DFT results

| Formula | Space group | Case | Functional | Result | lab value |
|---|---|---|---|---|---|
| orthorhombic IrNiSi2 | Pmn21 | - | r²SCAN | electronic density of states near the Fermi level (within about 0.2 eV) 0.154 states/eV per atom | - |
| orthorhombic ZnZr3 | Pmmn | - | HSE | electronic density of states near the Fermi level (within about 0.2 eV) 0.716 states/eV per atom | - |
| La2IrGaSb | P4/mmm | on the lattice of La2CoGaSb | GGA-PBEsol | electronic density of states near the Fermi level (within about 0.2 eV) 0.431 states/eV per atom | - |
| Ta2InAl | I-4m2 | - | r²SCAN | electronic density of states near the Fermi level (within about 0.2 eV) 0.546 states/eV per atom; average vF 4.621 10⁵ m/s; intraband plasma frequency ωp (isotropic average) 4.485 eV; ab-plane unscreened plasma frequency 3.659 eV; intraband plasma energy for polarisation parallel to the c axis 5.793 eV; direction-averaged ρλ 12.93 10⁻¹⁶ Ω m² | - |
| orthorhombic Sr3Fe2O5 | Immm | - | r²SCAN+rVV10 | electronic density of states near the Fermi level (within about 0.2 eV) 0.212 states/eV per atom; degree of spin polarisation around EF -52.03 %; largest local spin magnetic moment μ_spin 3.330 μB | ordered moment = 2.76 μB (for Fe, 1.4 K, neutron powder diffraction) |
| Sc4PAsBi2 | P2/m | - | vdW-DF-cx | electronic density of states near the Fermi level (within about 0.2 eV) 0.274 states/eV per atom | - |
| TaW3 | Immm | +1% biaxial strain in the (001) plane | HSE | electronic density of states near the Fermi level (within about 0.2 eV) 0.292 states/eV per atom; average vF 8.620 10⁵ m/s; strain-induced change in total energy 4.465 meV/atom; mean in-plane stress (negative in compression) 4.479 GPa | - |
| tetragonal WPtAl2 | P4/mmm | - | AM05+SOC | electronic density of states near the Fermi level (within about 0.2 eV) 0.472 states/eV per atom; average vF 6.018 10⁵ m/s | - |
| Ti3NbN4 | Pmm2 | - | r²SCAN | electronic density of states near the Fermi level (within about 0.2 eV) 0.314 states/eV per atom; degree of spin polarisation around EF 5.89 %; largest local spin magnetic moment μ_spin 0.566 μB | - |
| orthorhombic V5Mo3 | Pmm2 | fixed Ti5Mo3 cell | r²SCAN | electronic density of states near the Fermi level (within about 0.2 eV) 1.343 states/eV per atom | - |
| B2 ScPt | Pm-3m | - | DFT-LDA | electronic density of states near the Fermi level (within about 0.2 eV) 0.637 states/eV per atom; average vF 6.898 10⁵ m/s; isotropic shear modulus μ (Hill approximation) 44.86 GPa; E_Hill 123.2 GPa; elastic modulus C11 200.1 GPa; elastic modulus C12 143.1 GPa | - |
| orthorhombic Ti2MoAl2 | Amm2 | - | optB88-vdW | electronic density of states near the Fermi level (within about 0.2 eV) 0.753 states/eV per atom | - |
| NbAl | Fd-3m | - | r²SCAN | electronic density of states near the Fermi level (within about 0.2 eV) 0.674 states/eV per atom; intraband plasma frequency ωp (isotropic average) 5.152 eV; direction-averaged ρλ 10.66 10⁻¹⁶ Ω m² | - |
| TaW2Mo | C2/m | - | DFT-LDA | electronic density of states near the Fermi level (within about 0.2 eV) 0.379 states/eV per atom; average vF 7.561 10⁵ m/s | - |
| Cu2NiAl3 | P4/mmm | - | HSE12s | electronic density of states near the Fermi level (within about 0.2 eV) 0.151 states/eV per atom | - |
| tetragonal Mn3Co4Pb | I4/mmm | - | r²SCAN | electronic density of states near the Fermi level (within about 0.2 eV) 0.919 states/eV per atom; degree of spin polarisation around EF 25.02 %; largest local spin magnetic moment μ_spin 3.600 μB | - |
| cubic Y3FeSb | Pm-3m | - | optB88-vdW | electronic density of states near the Fermi level (within about 0.2 eV) 1.083 states/eV per atom; isotropic shear modulus μ (Hill approximation) 27.18 GPa; E_Hill 70.85 GPa; ν_VRH 0.303; isotropic aggregate VP 4.135 km s⁻¹; polycrystalline transverse sound velocity 2.197 km s⁻¹ | - |
| tetragonal SrCuGa | P4/nmm | - | HISS | electronic density of states near the Fermi level (within about 0.2 eV) 0.531 states/eV per atom | - |
| NbTa3CN3 | P3m1 | - | HSE | electronic density of states near the Fermi level (within about 0.2 eV) 0.248 states/eV per atom | - |
| hexagonal RuZn2Al6 | P-62m | - | GGA-PBEsol | electronic density of states near the Fermi level (within about 0.2 eV) 0.378 states/eV per atom; elastic modulus C11 191.1 GPa; elastic modulus C12 88.69 GPa; elastic modulus C13 59.37 GPa; elastic modulus C33 143.0 GPa; elastic modulus C44 -4.75 GPa | - |
| tetragonal Mg2NbAg3 | P4/mmm | - | BEEF-vdW | electronic density of states near the Fermi level (within about 0.2 eV) 0.540 states/eV per atom | - |
| tetragonal YAuInAl4 | P4/mmm | fixed YRhInAl4 cell | MS-B86bl | electronic density of states near the Fermi level (within about 0.2 eV) 0.298 states/eV per atom | - |
| B2 VRu | Pm-3m | +4.5% uniaxial strain along [111] | r²SCAN | electronic density of states near the Fermi level (within about 0.2 eV) 1.587 states/eV per atom; average vF 3.069 10⁵ m/s; strain-induced change in total energy 20.43 meV/atom; axial stress under uniaxial loading (tensile positive) 10.56 GPa | - |
| orthorhombic HfIrCu | Cmcm | - | HSE | electronic density of states near the Fermi level (within about 0.2 eV) 0.457 states/eV per atom; isotropic shear modulus μ (Hill approximation) 67.01 GPa; E_Hill 179.7 GPa; ν_VRH 0.341; isotropic aggregate VP 4.324 km s⁻¹; polycrystalline transverse sound velocity 2.124 km s⁻¹ | - |